HSE predicts that w-BN in P63mc has a theoretical Eg^dir of 9.954 eV. Experimentally, BN (hexagonal (layered), P63/mmc) has a smallest direct gap of 6.42 eV (film, 300 K, photocurrent excitation spectroscopy).
PET-OMat-S (machine-learned potential) gives YInN2 in Cm (remark: without LO-TO splitting) a highest-frequency Γ mode without LO–TO splitting of 546 cm^-1.
PBE+U gives Na3BiCo2O6 in C2/m an a-axis length of 5.528 Å, a b-axis length of 9.577 Å, a cell length c of 5.753 Å and a ∠(a, c) of the conventional cell of 108.5 deg.
DFT-LDA gives HfZrTiSiO8 in P2 ((100) biaxial strain, ε = +1%) a volume of 11.7 Å^3/atom.
GGA-PBE predicts that a 2D sheet of BiScSe2Te has a VBM depth below vacuum of 5.93 eV.
MACE-MPA-0 (machine-learned potential) gives GeSi4C4Sn in Imm2 ((001) biaxial strain, ε = +1%) a volume of 13.2 Å^3/atom.
GGA-PBEsol gives PtPd2NiSi4 in Pm (at a pressure of 6 GPa) a maximum distance from Pd to its first-shell neighbors of 2.814 Å and a volume strain εV of -3.060 %.
GGA-PBEsol predicts that Ba2YInSe5 in Cmc21 (+1% biaxial strain in the (001) plane) has a volume of 29.2 Å^3/atom. When unstrained Ba2YInSe5 (Cmc21) is measured, the volume is 29.37 Å³/atom (153 K, diffraction).
GGA-PBEsol gives TaW4 in C2/m an average DOS within approximately ±0.2 eV of the Fermi level of 0.376 states/eV per atom.
GGA-PBE predicts that SnSi2Ge3 in I-4m2 (remark: doubtful: the gap is so narrow that the bands may be inverted) has an electron band mass of 0.04 mₑ.
r²SCAN gives NbTaSi in Ima2 (keeping the HfTaSi lattice) an average DOS within approximately ±0.2 eV of the Fermi level of 0.583 states/eV per atom.
GGA-PBEsol predicts that klockmannite CuSe in P63/mmc ((0001) biaxial strain, ε = +1%) has an ε⊥ (normal to the (0001) plane) of -0.427 %.
PBE+D3(BJ) predicts that w-AlN ([11-20] axis strained uniaxially by -0.8%) has an electron band mass of 0.35 mₑ.
GGA-PBEsol gives W3MoSi8 in P2/m (under biaxial strain of -3.6% in the (010) plane, other dimensions fixed) a mean distance to the closest neighbouring atom of 2.508 Å, a minimum first-shell distance around W of 2.511 Å and a maximum distance from W to its first-shell neighbors of 2.587 Å.
GGA-PBEsol predicts that SnTiO2 in P-6 has an average DOS within approximately ±0.4 eV of the Fermi level of 0.445 states/eV per atom.
r²SCAN+rVV10 predicts that ZrPdS4 in P2/m ((100) biaxial strain, ε = -1.2%) has a volume of 20.3 Å^3/atom.